Simulation summary

When a sheet of TiSnSe4 in P2/m (1 layer) is calculated with LDA, the E_form is -0.6 eV/atom.
When a sheet of Bi2Sb2Se3Te3 is calculated with HSE06@PBE (remark: doubtful), the ionization energy is 5.9 eV.
We ran PBEsol on Ga2Al3P4As in R3m and found that its lowest zone-center optical phonon frequency (negative if imaginary) is 54.00 cm^-1.
We ran revTPSS on a neutral Sb vacancy defect (site 2 of 2) in a sheet of GeSb2STe3 (28-atom cell) (remark: doubtful) and found that its work function Φ is 5.3 eV.
When a neutral Sn-on-S antisite (next to 1 Mo and 2 Sn) in orthorhombic MoReSn2S8 in Pmm2, #25 (24-atom cell, from the pure elements) is calculated with rev-vdW-DF2, the formation energy E_f is -0.1 eV.
We ran r2SCAN on neutral interstitial N in tetragonal HfZrTi2N4 in I-4m2, #119 (32-atom cell, from the pure elements) and found that its formation energy E_f is 2.8 eV.
When orthorhombic HfWCo in Fmmm, #69 is calculated with PBEsol, the volume is 15 Å3/atom.
We ran PET-MAD-S 1.6 (machine-learned potential) on the rhombohedral ordered Sn0.25Si0.25Ge0.5(11-20) surface in R3m, #160 (6.2 Å film, hydrogen-capped) and found that its surface formation energy with respect to the bulk and H2 molecules is 0.344 J/m^2.
When rhombohedral ordered In0.8Ga0.2Sb in R3m, #160 is calculated with PBE, the C44 is 18.28 GPa.
We ran SevenNet-0 (machine-learned potential) on Li2SeO4 in P21/c and found that its E_form is -1.5 eV/atom. Experimentally, Li2SeO4 (R-3) has a formation enthalpy of -1127.7 kJ/mol, or -1.6697 eV/atom (single crystal, 298.15 K, solution calorimetry).
We ran PBEsol on monoclinic GeHfSn2Si2N8 in Pm, #6 (remark: doubtful) and found that its E_form is -0.5 eV/atom.
We ran PET-OMat-S (machine-learned potential) on a neutral Mo-on-V antisite in VMo3N4 in P-3m1 (32-atom cell, from the pure elements) and found that its formation energy E_f is 1.4 eV.
We ran PBEsol on trigonal CoPdNi in P3m1, #156 and found that its DOS near EF (about ±0.4 eV) is 1.203 states/eV per atom, its DOS spin polarization near EF is -65.31 % and its largest local magnetic moment (spin contribution) is 1.805 Bohr magnetons.
We ran PBEsol on N substituting for O (site 4 of 4) in BaSrTi2O6 in Amm2 (8.33% N) and found that its theoretical maximum gap around the Fermi energy is 0.957 eV and its theoretical energy gap between occupied and unoccupied states is 0.071 eV. As measured, Ba0.5Sr0.5TiO3 (alloy, Pm-3m) has an optical gap of 3.96 eV (film).
We ran MS2 on a neutral Se vacancy defect in orthorhombic CuInSSe in Pmm2, #25 (32-atom cell, from the pure elements) (remark: doubtful: it includes the strain energy of another functional's geometry) and found that its formation energy E_f is 1.7 eV.
When a neutral N vacancy (site 2 of 2) in orthorhombic MgSiN2 in Pna21 (32-atom cell, from the pure elements) is calculated with PBE (remark: doubtful), the formation energy E_f is 5.2 eV.
We ran PBE on a neutral Te-on-Sb antisite (site 2 of 2) in rhombohedral GeSb2SeTe3 in R3m, #160 (28-atom cell, from the pure elements) and found that its formation energy E_f is 0.1 eV.
When a neutral Sb vacancy (next to 3 Al and 1 In) in In4Al2P3Sb3 in P3m1 (36-atom cell, from the pure elements) is calculated with vdW-DF-C09 (remark: doubtful: it includes the strain energy of another functional's geometry), the formation energy E_f is 2.9 eV.
We ran vdW-DF-C09 on the rhombohedral TlYS2(11-20) surface in R-3m, #166 (5.9 Å film) and found that its electron affinity (EA) is 3.2 eV.
When Mo incorporated on the W sublattice in 2H-tungsten disulfide in P6_3/mmc, #194 (under +2.4% of biaxial strain in the (0001) plane, 1 in 8) is calculated with LDA, the theoretical maximum gap around the Fermi energy is 0.504 eV and the theoretical energy gap between occupied and unoccupied states is 0.504 eV. As measured, WS2 (layered van der Waals crystal, P63/mmc) has a band gap of 1.4 eV (300 K, ionic liquid-gated ambipolar transistor transfer curves).
We ran PBE on a sheet of GeSe and found that its ionization energy is 4.5 eV.
When a sheet of germanium phosphide is calculated with revPBE, the ionization energy is 5.6 eV.
When rhombohedral LiVOS in R3m, #160 is calculated with PBEsol, the E_form is -1.6 eV/atom.
When the trigonal In2GaPAs2(11-20) surface in P3m1, #156 (4.2 Å film) is calculated with r2SCAN, the ionization energy is 5.5 eV.
When the monoclinic CaPbF4(010) surface in P2_1/m, #11 (7.5 Å film) is calculated with PBEsol+D3 (remark: doubtful: it includes the strain energy of another functional's geometry), the surface energy per unit area is 0.7 J/m^2.
When a (0001) film of lithium (about 10 Å thick) is calculated with r2SCAN, the theoretical VBM–CBM gap is 0.0 eV.
We ran LDA on a neutral P-on-Ga antisite (site 2 of 6) in trigonal Ga6Al2P7As in P3m1, #156 (48-atom cell) and found that its theoretical energy gap between occupied and unoccupied states is 0.275 eV.
We ran PBEsol on monoclinic Hf2TaNbC4 in P2/m, #10 and found that its cell length a is 5.529 Å, its cell length b is 3.190 Å and its unit-cell edge length c is 5.546 Å.
When the rhombohedral potassium metaantimonate(11-20) surface in R-3, #148 (5.5 Å film) is calculated with MACE-MPA-0 (machine-learned potential), the surface energy per unit area is 0.6 J/m^2.
When the tetragonal HfSnO4(110) surface in I4_1md, #109 (9.6 Å film) is calculated with HSE06@PBE, the ionization energy is 9.1 eV.
When neutral interstitial Co in tetragonal V2CoNiSi2 in P-4m2, #115 (24-atom cell) is calculated with PBE (remark: doubtful), the DOS near EF (about ±0.4 eV) is 0.825 states/eV per atom, the DOS spin polarization near EF is 19.41 % and the total spin moment per cell is 3.463 Bohr magnetons.
When the beta-tin nitride(0001) surface (6.9 Å film) is calculated with PET-OMAD-S (machine-learned potential), the surface energy per unit area is 1.3 J/m^2.